Computed values

r²SCAN predicts that L12 LaSn3 (Pm-3m) has a density of electronic states g(E) within roughly 0.4 eV on either side of the Fermi level of 0.521 states/eV per atom. PBEsol gives orthorhombic LaScO<sub>3</sub> (-1% biaxial strain in the (001) plane) a volume per atom of 13.0 A^3/atom. Measurements on unstrained LaScO3 (Pnma) find a volume of 13.31 Å³/atom (diffraction). revTPSS gives MnCr<sub>2</sub>S<sub>4</sub> (#12) (-1.2% uniaxial strain along [010]) a net spin moment of 0.14 Bohr magnetons per atom. Experimentally, unstrained MnCr2S4 (spinel, Fd-3m) has a saturation moment per atom of 0.171 μB (1.5 K, extrapolated to zero field, magnetization). WC gives low quartz (SiO<sub>2</sub>) (+2% biaxial strain in the (0001) plane) a total energy per atom referenced to zero strain of 2.181 meV per atom and a direction-averaged in-plane stress σ<sub>ip</sub> (positive for tension) of 1.377 GPa. MACE-MPA-0 (machine-learned potential) gives Lu<sub>2</sub>Si<sub>2</sub>O<sub>7</sub> (#12) an enthalpy of formation of -3.46 eV per atom. PBEsol predicts that ordered W<sub>0.375</sub>Mo<sub>0.625</sub> (#12) has a minimum first-shell distance around W of 2.716 Å and a first-shell W bond distance (max.) of 2.729 Å. HSE06@PBE gives KSbP<sub>2</sub>O<sub>8</sub> (#148) a calculated E<sub>g</sub> (direct) of 4.929 eV. PBE predicts that HfSSe (#160) (+2% uniaxial strain along [1-100], other dimensions held) has a m<sub>h</sub>* (harmonic average over directions) of 0.362 m₀, a total energy per atom referenced to zero strain of 1.883 meV per atom and a uniaxial stress (tension positive) of 1.555 GPa. PBEsol gives ScAlO<sub>3</sub> (#161) (remark: doubtful: it includes the strain energy of another functional's geometry) an enthalpy of formation of -3.30 eV per atom. r²SCAN gives YSc<sub>2</sub>In<sub>2</sub>N<sub>5</sub> (#160) an effective mass of electrons of 0.58 m₀. PBEsol gives Pb3F5I (Cmc21) (at 4.5 GPa) a unit cell dimension a of 4.168 Å, a b-axis length of 7.237 Å, a unit-cell parameter c of 21.60 Å, a ρ<sub>calc</sub> of 8.600 g cm⁻³, an average nearest-neighbour interatomic distance of 2.501 Å and a minimum first-shell distance around Pb of 2.279 Å. PBE predicts that ZrNiGe (#216) (on the lattice of TiNiGe) has a calculated E<sub>g</sub> (direct) of 0.920 eV. LDA predicts that SnS<sub>2</sub> (#227) has a calculated electronic band gap of 0.82 eV. As measured, SnS2 (hexagonal, P-3m1) has a band gap of 2.3 eV. PBE+U gives RbNa<sub>2</sub>Mn<sub>2</sub>F<sub>7</sub> (#139) a volume per atom of 15.5 A^3/atom. LDA gives ordered Sn<sub>0.5</sub>Si<sub>0.5</sub>C (#186) (+4.5% shear strain between [1-100] and [0001]) (remark: doubtful) an effective mass of electrons of 0.32 m₀. PBEsol gives NbP (#109) (-1% biaxial strain in the (001) plane) (remark: without LO-TO splitting) a highest phonon wavenumber at q = 0 (without LO–TO splitting) of 394 1/cm. In the lab, unstrained NbP (I41md) shows a highest zone-centre phonon of 391 cm⁻¹ (single crystal, Raman at room temperature).